First-principles data

* Cd1 S3 Zn2 (Cmc2_1, No. 36): r²SCAN cell volume per atom 21.3 Å³/atom
* In6P5As (P-4m2): GGA-PBEsol cell volume per atom 25.8 Å³/atom
* L11 NiCu, -1% biaxial strain in the (0001) plane: GGA-PBEsol lattice parameter along the a axis 2.449 Å, unit cell dimension c 12.28 Å, mass density 9.551 g/cm^3, mean distance to the closest neighbouring atom 2.449 Å, minimum first-shell distance around Cu 2.449 Å, maximum first-shell bond length around copper 2.487 Å
* ordered Al0.5Ga0.5P (P4/mmm, No. 123): GGA-PBEsol mass density 4.051 g/cm^3, mean distance to the closest neighbouring atom 2.529 Å, lattice parameter along the a axis 3.576 Å, unit cell dimension c 5.085 Å, average nearest-neighbor distance at the 6-coordinate P site 2.533 Å
* La3 O7 Ta1 (Cmmm, No. 65), +0.5% biaxial strain in the (001) plane: GGA-PBE total energy per atom referenced to zero strain 0.399 meV/atom, ⟨σ∥⟩ (tension positive) 1.032 GPa
* Co3 Mo3 Ta2 (Amm2, No. 38), at 5 GPa: GGA-PBE maximum first-shell bond length around cobalt 3.115 Å, ΔV/V -2.152 %
* Cu1 Se1 (P4/nmm, No. 129): PBEsol+D3(BJ) computed energy band gap 0.00 eV
* W2Mo2SSe7 (P3m1), -1.5% biaxial strain in the (0001) plane, other dimensions held: GLLB-SC computed energy band gap 1.05 eV
* Al3 O6 Y1 (R-3, No. 148): MACE-MPA-0+D3(BJ) (machine-learned potential) cell volume per atom 11.1 Å³/atom
* In1 N3 Sc1 Y1 (P-3m1, No. 164), -0.75% biaxial strain in the (0001) plane: GGA-PBE cell volume per atom 12.9 Å³/atom
* CdZnSSe (P3m1), +3.6% uniaxial strain along [0001], other dimensions held: LAK average electron effective mass 0.16 m0
* ordered Sn0.25Si0.5Ge0.25O2 (C2, No. 5): GGA-PBEsol reciprocal of the direction-averaged inverse hole effective mass 3.252 m0
* Ce1 O3 Sr1 (P3m1, No. 156), -3% biaxial strain in the (0001) plane: MACE-MPA-0 (machine-learned potential) cell volume per atom 15.3 Å³/atom
* Al1 O4 Ta1 (Cmc2_1, No. 36): GGA-PBE cell volume per atom 12.3 Å³/atom; vs measured: Al1 O4 Ta1 (C2/m): volume 11.73 Å³/atom (diffraction)
* As1 In2 N1 (R3m, No. 160), -1% biaxial strain in the (0001) plane: r²SCAN computed energy band gap 0.00 eV
* WMoS3Se (P3m1), +3% uniaxial strain along [1-100]: PBE+D3(BJ) reciprocal of the direction-averaged inverse hole effective mass 0.723 m0, total energy per atom referenced to zero strain 10.16 meV/atom, applied uniaxial stress (σ > 0 for tension) 6.017 GPa